maricite-type AgMnVO₄ by Boltzmann equation in r2SCAN+U → mean width of the phonons, as a share of their frequency, in r2SCAN+U at 300 K 12.8 %
TbBS₃ in Pna2₁ by r2SCAN meta-GGA (remark: 4f moments left out) → net moment 0.00 μB per atom
CePdHg in P6̄2m by r2SCAN meta-GGA → calculated band gap 0.00 eV
orthorhombic GeSe by r2SCAN+D4 → lattice thermal conductivity along a at 300 K by the Boltzmann equation in r2SCAN 1.46 W/(m K), lattice thermal conductivity along b at 300 K by the Boltzmann equation in r2SCAN 9.37 W/(m K), lattice thermal conductivity along c at 300 K by the Boltzmann equation in r2SCAN 3.80 W/(m K), share of the heat-carrying phonons' scattering that is by four-phonon collisions at 300 K by the Boltzmann equation in r2SCAN 11.3 %, free path beyond which half of the heat is carried at 300 K by the Boltzmann equation in r2SCAN 25.1 nm, mean lattice thermal conductivity with one isotope of each element at 300 K by the Boltzmann equation in r2SCAN 5.13 W/(m K) [experimental value: thermal conductivity = 1.57 W/(m K) (polycrystal, 94% dense, 300 K, laser flash), thermal conductivity = 2.2 W/(m K) (polycrystal, 300 K)]